compound, space group, theory, volume [Å³ per atom], experiment
YMn2Ge2, I4/mmm, r²SCAN, 18.1, -
ZrGe, Pnma, r²SCAN, 18.8, -
ScCrO3, Pnma, r²SCAN+U, 10.0, -
Ba4Ga2O7, P21/c, r²SCAN+rVV10, 17.1, volume = 17.47 Å³/atom (diffraction)